Simulation summary

BaPd₂CTe (#25), neutral carbon monovacancy, 30-atom host supercell by DFT-PBEsol => average outward displacement of the defect's nearest neighbors 0.062 angstrom, displacement d_max of the most displaced host atom 0.336 angstrom
Bi₃Sb₃Se₄Te₅, atomically thin sheet by DFT-PBE (remark: doubtful) => ionization energy 5.08 eV
CuSe, (110) film, about 8 Å thick, with Te for the outermost Se by DFT-r2SCAN => electronic DOS in a window of about ±0.2 eV centered on the Fermi energy 1.256 states/eV per atom
ZrPtSi (Pnma), (001) surface, 18.8 Å film by PET-OMAD-S (machine-learned potential) => surface energy 2.37 J/m^2
cubic Laves phase CaPt₂, neutral calcium monovacancy, 24-atom host supercell by DFT-PBE => electronic DOS in a window of about ±0.4 eV centered on the Fermi energy 0.535 states/eV per atom
magnesium mercury zinc telluride (MgHgZnTe₃) (#156) by DFT-PBEsol => Debye temperature from elastic constants 168.5 K
Co-Fe compound CoFe, thin (010)-oriented layer, approximately 10 Å thick, {110} in cubic notation, with manganese replacing the outermost iron by DFT (LDA) => electronic DOS in a window of about ±0.2 eV centered on the Fermi energy 1.190 states/eV per atom, degree of spin polarisation around EF -40.14 %, highest spin magnetic moment among all atomic sites 3.083 Bohr magnetons
wurtzite indium nitride (#186), neutral nitrogen monovacancy, N-rich limit, 36-atom supercell by MACE-MPA-0 (machine-learned potential) => energy of formation 1.23 eV
ordered In₀.₅Sc₀.₅N (#8), substitutional germanium impurity at the nitrogen site (site 2 of 6), 1 out of 18 by DFT-PBEsol (remark: doubtful: the moment doesn't fit the electron count, so bands are partly filled on this k-mesh) => theoretical largest Eg near the Fermi energy 0.562 eV, theoretical occupied-unoccupied gap 0.000 eV
Bi₃SbTeSe₅, atomically thin sheet by DFT-HSE06 => theoretical band gap 1.21 eV
Nb₂CS₂, substitutional nitrogen impurity at the carbon site in a sheet, 25% N-doped by DFT (LDA) => WF 5.81 eV
indium gallium arsenide (InGa₂As₃) (#44), (010) surface, thickness t = 12.5 Å by SevenNet-l3i5 (machine-learned potential) => surface energy 0.51 J/m^2
MgCd3HgTe5 (Imm2), neutral Cd vacancy (site 2 of 3), 30-atom cell, from the pure elements by DFT-PBE => energy of formation 2.78 eV
ordered PtS₀.₅Se₁.₅ (#6) by PBE+D3(BJ) => unit-cell parameter a 4.800 angstrom, unit-cell edge length b 3.721 angstrom, lattice constant c 6.446 angstrom, ∠(a, c) of the conventional cell 90.14 deg
akimotoite (MgSiO3) (R-3), (10-11) surface, 8.0 Å film by PBE0@PBE => electron affinity (EA) 1.68 eV
tetragonal WSi2 (I4/mmm), neutral B interstitial, 27-atom cell, W-rich by DFT-PBE (remark: doubtful: it includes the strain energy of another functional's geometry) => energy of formation 3.48 eV
SnGeSb₂Te₅(010) surface (#8), thickness t = 6.2 Å by DFT-PBE => mean NN distance 2.812 angstrom, slab thickness between the outermost nuclei 3.727 angstrom, shortest interatomic distance 2.729 angstrom
Na9CdAg17 (P-62m) by DFT (LDA) => electronic DOS in a window of about ±0.4 eV centered on the Fermi energy 0.266 states/eV per atom
magnesium cadmium chloride (MgCd₂Cl₆) (#162) by GLLB-SC (remark: doubtful) => directional harmonic mean hole mass ⟨1/mh*⟩⁻¹ 1.524 mₑ
ordered ZnS₀.₅Se₀.₅ (#156), neutral sulfur monovacancy (site 3 of 3), 36-atom host supercell by PBE+D3 => theoretical largest Eg near the Fermi energy 1.390 eV, theoretical occupied-unoccupied gap 1.390 eV
ordered In₀.₅Ga₀.₅AlO₃ (#1), neutral fluorine interstitial, 30-atom supercell, elemental reference states by SevenNet-l3i5 (machine-learned potential) => energy of formation -0.41 eV
Ga₂BAs₃ (#156), neutral boron interstitial, 24-atom host supercell by PBE0 => theoretical largest Eg near the Fermi energy 0.842 eV, theoretical occupied-unoccupied gap 0.000 eV
gallium aluminum arsenide (GaAl₂As₃) (#156), (112̄0) surface, thickness t = 4.0 Å by DFT-PBE => ionization energy 5.38 eV
In3Ga2P4As (R3m) by DFT-PBE => elastic tensor component C13 31.82 GPa, elastic tensor component C33 126.3 GPa, elastic tensor component C44 31.38 GPa, Poisson's ratio from the Hill-averaged bulk and shear moduli 0.260, calculated Vickers hardness (empirical relation) 5.315 GPa, vL (polycrystal) 4.873 km/s
hcp copper (#194) by DFT (LDA) => electronic DOS in a window of about ±0.2 eV centered on the Fermi energy 0.334 states/eV per atom, Fermi-surface average of vF 9.661 10⁵ m/s
hessite (silver telluride), neutral copper interstitial, Te-rich limit, 24-atom supercell by SevenNet-0 (machine-learned potential) => energy of formation 0.41 eV
hafnium zirconium tungsten nitride (Hf₂ZrW₃N₆) (#143) by DFT (LDA) => theoretical band gap 0.00 eV
ZrN (Immm) by SevenNet-l3i5 (machine-learned potential) => cell volume per atom 12.3 Å3/atom [lab value: ZrN (Fm-3m): volume 11.99 Å³/atom (diffraction)]
ordered Sn₀.₂₅Si₀.₇₅(100) surface (#31), H-terminated 6.0 Å slab by HSE06@PBE => electron affinity (EA) 3.10 eV
ordered Mg₀.₅Zn₀.₅O, thin (110)-oriented layer, around 8 Å thick, {100} surface in the parent cubic setting by DFT (LDA) => ionization energy 4.78 eV
Ru3Rh (Cmcm), (001) surface, 6.5 Å film by DFT-PBEsol => electronic DOS in a window of about ±0.2 eV centered on the Fermi energy 1.269 states/eV per atom
zirconium aluminum carbide (ZrAlC₂) (#123), (110) surface, thickness t = 11.4 Å by MACE-MPA-0 (machine-learned potential) => surface energy 1.22 J/m^2